First-principles data

Q: What does DFT-PBEsol give for Al2BP3(100) surface in No. 44 (slab thickness = 7.2 Å)?
A: The calculated band gap is 0.8 eV.

Task: estimate the HISS+SOC result for Sr2RhAuC in No. 123.
Answer: calculated band gap 0.0 eV

Q: What does DFT-r2SCAN give for Sr2PtSn6(0001) surface in No. 164 (slab thickness = 18.0 Å)?
A: The calculated band gap is 0.0 eV.

Q: What does DFT-PBEsol give for Ni2AuIn(100) surface in No. 119 (slab thickness = 3.8 Å)?
A: The calculated band gap is 0.0 eV.

Q: What does r²SCAN+D3(BJ)-ATM+SOC give for In4AlAsSb4 in No. 44 (remark: doubtful: the gap is so narrow that the bands may be crossed or inverted)?
A: The calculated band gap is 0.1 eV.

Task: estimate the HSEsol result for α-TeO2.
Answer: calculated band gap 4.0 eV
Experiment gives it an optical gap of 3.75 eV (α).

Q: What does DFT-HSE06 give for a (110)-cut slab of Ba2AuSb (roughly 12 angstroms thick, using the ordered phase's crystallographic axes, outermost antimony atoms replaced by arsenic)?
A: The calculated band gap is 0.8 eV.

Task: estimate the LAK result for SnSiGe2 in No. 44.
Answer: calculated band gap 0.2 eV

Q: What does DFT-r2SCAN give for Na2Te2O7 in Imma?
A: The calculated band gap is 1.6 eV.

Q: What does HISS give for Al2NP(010) surface in No. 8 (slab thickness = 3.5 Å)?
A: The calculated band gap is 4.0 eV.

Task: estimate the DFT-HSE06 result for Ba2Zn2O2SeTe(11-20) surface in No. 156 (slab thickness = 4.2 Å).
Answer: calculated band gap 3.4 eV

Q: What does DD-RSH-CAM give for MgGa2S2Se2 in No. 1?
A: The calculated band gap is 3.8 eV.

Q: What does DFT-HSE06 give for CsSrBr3(11-20) surface in No. 161 (slab thickness = 12.5 Å)?
A: The calculated band gap is 5.3 eV.

Q: What does sX-LDA give for lanarkite (Pb2SO5)?
A: The calculated band gap is 3.9 eV.

Task: estimate the DFT-HSE06 result for Pt3Ni(110) surface in No. 47 (slab thickness = 6.6 Å).
Answer: calculated band gap 0.0 eV

Task: estimate the DFT (LDA) result for AgGaO2(100) surface in No. 33 (slab thickness = 8.2 Å).
Answer: calculated band gap 0.4 eV
Experimentally, bulk AgGaO2 (Pna21) has a band gap of 2.19 eV (powder).

Q: What does HSE06@PBE give for Al2GaPAs2(010) surface in No. 44 (slab thickness = 11.9 Å)?
A: The calculated band gap is 1.8 eV.

Task: estimate the DFT-HSE06 result for Pu2Ni2In(100) surface in No. 127 (slab thickness = 3.5 Å) (remark: not the ground state).
Answer: calculated band gap 0.0 eV

Task: estimate the HISS result for SrNi2Ge2(101) surface in No. 139 (slab thickness = 11.5 Å).
Answer: calculated band gap 0.0 eV
Experiment gives bulk SrNi2Ge2 (ThCr2Si2 type, I4/mmm) a band gap of 0 eV (a metal, no gap).

Q: What does HISS+SOC give for RbIO3(100) surface in No. 31 (slab thickness = 12.6 Å)?
A: The calculated band gap is 5.1 eV.
When bulk RbIO3 (R3m) is measured, the optical gap is 4.0 eV (at an unstated temperature).

Q: What does HISS give for La2Pd2O5 in No. 84?
A: The calculated band gap is 3.9 eV.

Task: estimate the r²SCAN+SOC result for Y4SiGeS2(100) surface in No. 119 (slab thickness = 5.6 Å).
Answer: calculated band gap 0.0 eV

Q: What does DFT-HSE06 give for Hf4AuS8(001) surface in No. 216 (slab thickness = 5.2 Å)?
A: The calculated band gap is 0.0 eV.

Task: estimate the HSE12 result for Ni3SnSe4 in No. 38.
Answer: calculated band gap 0.0 eV

Q: What does r²SCAN+rVV10 give for Ni2CuAl5(11-20) surface in No. 160 (slab thickness = 6.9 Å)?
A: The calculated band gap is 0.0 eV.

Task: estimate the DFT-r2SCAN result for the (110) surface of CoNi2Cu2Al5 in P4mm (8.2 Å film).
Answer: calculated band gap 0.0 eV

Q: What does DFT-PBEsol give for Nb8Ru in No. 139?
A: The calculated band gap is 0.0 eV.

Q: What does DFT-r2SCAN give for the (100) surface of Ca2BeN2 in I4/mmm (7.0 Å film)?
A: The calculated band gap is 0.0 eV.

Q: What does TASK give for AlBiS2 in No. 13?
A: The calculated band gap is 0.0 eV.

Q: What does DFT-HSE06 give for the (11-20) surface of Y2NiZnO6 in R-3 (5.4 Å film)?
A: The calculated band gap is 2.0 eV.

Task: estimate the DFT-HSE06 result for Mg4YAg(001) surface in No. 51 (slab thickness = 15.3 Å).
Answer: calculated band gap 0.0 eV

Task: estimate the DFT-HSE06 result for TaVCrC2(11-20) surface in No. 160 (slab thickness = 4.5 Å).
Answer: calculated band gap 0.0 eV